## ordered Sn0.5Ge0.25Si0.25O2 [No. 12]
RPBE results
hole effective mass (harmonic mean over directions): 1.491 m_0

## intermetallic LiAuSn2(10-10) [No. 164], thickness t = 14.9 Å
LDA results
E_surf: 0.83 J/m^2

## ordered Zr0.5Ti0.5As [No. 187]
PBEsol results
cell length a: 3.696 Å
c-axis lattice parameter: 12.38 Å

## Ca3AsPO8 [No. 160]
r²SCAN results
V/N: 12.1 Å^3/atom

## bismuth oxysulfide (Bi2O2S) [No. 139], (1 0 0) face, thickness t = 7.6 Å
PBE results
remark: doubtful: it includes the strain energy of another functional's geometry
E_surf: 0.38 J/m^2

## GaH3 [Fd-3m]
r²SCAN results
V/N: 12.4 Å^3/atom

## ordered In0.4Ga0.2Al0.4As [No. 160]
PBE results
frequency of the lowest Γ-point optical mode (negative values denote imaginary frequencies): 34.83 cm-1

## CaGaGeH [P3m1], (11-20) surface, 6.2 Å film
PET-OMat-S (machine-learned potential) results
E_surf: 0.72 J/m^2

## ordered Al0.25Ga0.75P [No. 215]
PBE0@PBE results
computed widest gap in the density of states around EF: 2.885 eV
computed energy gap between occupied and unoccupied states: 2.885 eV

## intermetallic TiWRu2(1 1 0) [No. 123], thickness t = 12.5 Å
PBE results
WF: 4.52 eV

## ordered NbAl2.5Ga0.5 [No. 21]
PBE results
calculated density: 5.081 g/cm^3
nearest-neighbor distance averaged over all atoms: 2.712 Å
cell length a: 5.434 Å
b: 8.642 Å
c-axis lattice parameter: 5.433 Å
average distance between Ga and its 12 nearest neighbours: 2.835 Å

## SnPtS2Se2 [P3m1], neutral Sn-on-Se antisite (next to 3 Pt), 24-atom cell
r²SCAN+D3(BJ) results
mean radial displacement of the defect's first coordination shell (positive outward): -0.024 Å
largest host-atom relaxation distance: 0.170 Å

## ordered K1.5Na0.5SO4 [No. 164]
PBEsol results
heat of formation: -1.97 eV/atom

## BaZnPF(1 0 0) [No. 129], thickness t = 8.3 Å
PBE results
nearest-neighbor distance averaged over all atoms: 2.485 Å
slab thickness d between the centres of the outermost atoms: 6.640 Å
smallest interatomic separation: 2.348 Å

## intermetallic ZrNiAl(10-10) [No. 189], thickness t = 17.9 Å
r²SCAN results
remark: doubtful: it includes the strain energy of another functional's geometry
E_surf: 2.28 J/m^2

## zircon-type yttrium arsenate [No. 141]
MACE-MPA-0+D3(BJ) (machine-learned potential) results
heat of formation: -2.60 eV/atom

## delafossite silver aluminate(11-20) [No. 166], thickness t = 7.3 Å
PBEsol results
VBM depth below vacuum: 5.39 eV

## CaBi2 [Cmcm], (001) surface, 4.5 Å film
r²SCAN results
density of states within about 0.2 eV of the Fermi energy: 0.844 states/eV per atom

## B2NP [P3m1], (11-20) surface, 4.3 Å film
PBEsol results
E_surf: 0.68 J/m^2

## calcium nickel arsenide CaNi2As2 [No. 139]
LDA results
heat of formation: -0.71 eV/atom

## cesium hexaiodostannate double perovskite
MACE-MPA-0 (machine-learned potential) results
V/N: 48.2 Å^3/atom
measured: volume 43.67 Å³/atom (293 K, diffraction)

## Al2NP [P3m1], (11-20) surface, 12.2 Å film
r²SCAN+D4 results
remark: doubtful: it includes the strain energy of another functional's geometry
E_surf: 0.38 J/m^2

## corundum-type indium(III) sulfide(0001), thickness t = 11.7 Å
PBE results
VBM depth below vacuum: 6.76 eV

## ordered Si0.5Ge0.5O2 [No. 1], neutral silicon vacancy (site 2 of 2), 24-atom simulation cell
PBEsol results
computed widest gap in the density of states around EF: 2.096 eV
computed energy gap between occupied and unoccupied states: 1.066 eV

## Al3Se2S, sheet
PBE0@PBE results
CBM depth below vacuum: 3.39 eV

## RbLaO2 [R-3m], (11-20) surface, 7.5 Å film
r²SCAN results
remark: doubtful: it includes the strain energy of another functional's geometry
E_surf: 0.80 J/m^2

## SrHfC3N6 [No. 146], scandium atom occupying a strontium lattice site, substituted fraction x = 1/4
MACE-MPA-0 (machine-learned potential) results
substitution energy E_sub: -0.03 eV

## ordered Sc0.5Al0.5N [No. 8]
r²SCAN results
average electron effective mass: 0.38 m_0

## intermetallic FeRu2Co3Ni6 [No. 8]
PBEsol results
density of states within about 0.4 eV of the Fermi energy: 1.389 states/eV per atom
spin polarization P close to the Fermi level: -31.95 %
highest spin moment of any atom: 2.239 μ_B
ΔE_mix vs. R3m FeCoNi2 and R3m RuCoNi2: -9.922 meV/atom

## MnFe6Co [Amm2], neutral Co-on-Fe antisite (site 4 of 4), 32-atom cell
PBEsol results
mean radial displacement of the defect's first coordination shell (positive outward): -0.002 Å
largest host-atom relaxation distance: 0.010 Å

## InGaS2 [Pmn21], neutral In-on-Ga antisite, 32-atom cell
HSE06@PBE results
computed widest gap in the density of states around EF: 2.099 eV
computed energy gap between occupied and unoccupied states: 2.099 eV

## ordered MoTe0.25Se0.25S1.5, freestanding sheet
PBE results
remark: doubtful
VBM depth below vacuum: 5.39 eV